LAK gives TaNbCN (Pm) (+1.5% uniaxial strain along [100]) a density of states within about 0.2 eV of the Fermi energy of 0.474 states/eV per atom.

PBE gives VPt3 (Pm-3m) (-1% biaxial strain in the (111) plane) a length of lattice vector a of 3.900 angstrom, a crystal density of 17.81 g/cm³, an average nearest-neighbor distance of 2.742 angstrom, a shortest Pt–neighbor distance in the first coordination shell of 2.742 angstrom, a maximum distance from Pt to its first-shell neighbors of 2.774 angstrom and an ε$_{⊥}$ (normal to the (111) plane) of 0.729 %. Measurements on unstrained VPt3 (Pm-3m) find a = 3.87 Å (diffraction).

PBE predicts that Sr3Hf3Al16 (C2/m) (-2% biaxial strain in the (001) plane) has a length of lattice vector a of 27.30 angstrom, a lattice parameter b of 4.402 angstrom, a unit cell dimension c of 7.506 angstrom, a crystal density of 4.548 g/cm³, an average nearest-neighbor distance of 2.701 angstrom and a shortest Al–neighbor distance in the first coordination shell of 2.508 angstrom.

PBE+D3(BJ) gives rhombohedral As$_{8}$Te$_{9}$ (R$\bar{3}$m) a cell volume per atom of 26.1 Å^3/atom.

PBEsol predicts that Heusler Co2MnGa (Fm-3m) (+3% uniaxial strain along [110]) has a density of states within about 0.2 eV of the Fermi energy of 0.567 states/eV per atom, an average Fermi velocity of 1.927 10⁵ m/s, a spin polarization ratio near the Fermi energy of 73.03 %, a maximum local spin moment of 2.583 μ_B, a total energy per atom referenced to zero strain of 7.871 meV atom⁻¹ and a uniaxial stress (tension positive) of 7.773 GPa. When unstrained Co2MnGa (L21, Fm-3m) is measured, the ordered moment is 3 μB (for Mn).

PET-MAD-S 1.6 (machine-learned potential) predicts that rock-salt LiCl (Fm-3m) (+1% uniaxial strain along [111]) has a cell volume per atom of 16.9 Å^3/atom. In the lab, unstrained LiCl (Fm-3m) shows a volume of 17.00 Å³/atom (diffraction).

RPBE gives rock-salt zirconium(III) nitride (biaxially strained by +3% in the (001) plane) a lowest zone-centre optic mode frequency (negative when imaginary) of 385.9 1/cm.

MACE-MPA-0 (machine-learned potential) predicts that orthorhombic Sn$_{3}$Zr$_{3}$N$_{8}$ (tin zirconium nitride) (Imm2) has an E$_{form}$ of -0.57 eV atom⁻¹.

rev-vdW-DF2 gives rhombohedral graphite (carbon) (initial structure: C2/m) an energy per atom referenced to the R$\bar{3}$m structure of 0.00 meV atom⁻¹.

RPBE predicts that trigonal tritin tetranitride (Sn$_{3}$N$_{4}$) (P31c) (remark: doubtful) has a harmonic mean of the directional hole effective masses of 1.489 m0.

PBE gives monoclinic ordered Zn$_{0.5}$Cd$_{0.5}$O (Cm) (biaxially strained by +1% in the (010) plane) a total energy per atom referenced to zero strain of 1.168 meV atom⁻¹ and a mean biaxial stress (tension positive) of 1.399 GPa.

SevenNet-l3i5 (machine-learned potential) predicts that tetragonal Mn$_{3}$IrN (manganese iridium nitride) (P$\bar{4}$m2) (uniaxial [100] strain of -0.8%) (remark: doubtful) has a total energy per atom referenced to zero strain of 0.530 meV atom⁻¹ and a uniaxial stress (tension positive) of -1.740 GPa.

r²SCAN+rVV10 predicts that cubic Au-In compound AuIn (Pm$\bar{3}$m) has a cell volume per atom of 20.3 Å^3/atom.

PBE predicts that caesium silver indium chloride double perovskite (biaxially strained by +3% in the (001) plane) (remark: doubtful) has a harmonic mean of the directional hole effective masses of 1.196 m0.

GFN1-xTB (tight binding) gives hexagonal ordered Si$_{0.5}$Ge$_{0.5}$ (P6$_{3}$/mmc) a density of states within about 0.2 eV of the Fermi energy of 0.495 states/eV per atom, an average Fermi velocity of 6.308 10⁵ m/s and an energy per atom referenced to the P3m1 structure of 368.5 meV atom⁻¹.

HSEsol predicts that a sheet of CuAlTe2 (+6% uniaxial strain in its plane, at right angles to a shortest lattice vector) has an ionization potential of 5.11 eV.

PBE predicts that hexagonal MnRu$_{3}$B$_{2}$C$_{2}$ (P$\bar{6}$m2) (remark: doubtful) has a spin polarization ratio near the Fermi energy of -28.46 % and a maximum local spin moment of 1.026 μ_B.

CHGNet 0.3.0+D3(BJ) (machine-learned potential) gives cubic caesium lead fluoride (Pm$\bar{3}$m) (uniaxial [001] strain of -1%) a total energy per atom referenced to zero strain of 0.701 meV atom⁻¹ and a uniaxial stress (tension positive) of -0.894 GPa.

PBE predicts that monoclinic SnSi$_{2}$O$_{6}$ (C2) (remark: doubtful: it includes the strain energy of another functional's geometry) has an E$_{form}$ of -2.17 eV atom⁻¹.

revTPSS gives B2 NiGa (Pm$\bar{3}$m) a density of states within about 0.2 eV of the Fermi energy of 0.419 states/eV per atom, an average Fermi velocity of 7.421 10⁵ m/s, an isotropic shear modulus μ (Hill approximation) of 53.44 GPa, an aggregate Young's modulus Y (VRH) of 146.1 GPa, an elastic stiffness c11 of 206.6 GPa and an elastic stiffness c12 of 170.6 GPa.

GFN1-xTB (tight binding) predicts that hexagonal ordered W$_{0.5}$Mo$_{0.5}$SSe (P$\bar{6}$m2) (biaxially strained by +1.5% in the (0001) plane) (remark: doubtful: it relaxed to a cell whose proportions differ from the given one's by over 8%) has a cell volume per atom of 18.7 Å^3/atom.

PBE gives cubic Laves phase NaAu$_{2}$ (biaxially strained by -1.5% in the (001) plane) (remark: without LO-TO splitting) an ω$_{max}$(Γ) of 197 1/cm.

PET-OMat-S (machine-learned potential) predicts that hexagonal VNb$_{5}$N$_{6}$ (vanadium niobium nitride) (P$\bar{6}$m2) has an E$_{form}$ of -1.05 eV atom⁻¹.

PET-OMat-S (machine-learned potential) predicts that tetragonal PbCu$_{2}$S$_{2}$ (lead copper sulfide) (I4/mmm) has an elastic stiffness c44 of 3.65 GPa, a VRH Poisson's ratio of 0.429, a v$_{L}$ (polycrystal) of 3.354 km/s, a transverse wave speed c$_{T}$ in a polycrystalline solid of 1.183 km/s and a Debye temperature derived from elastic moduli of 152.4 K.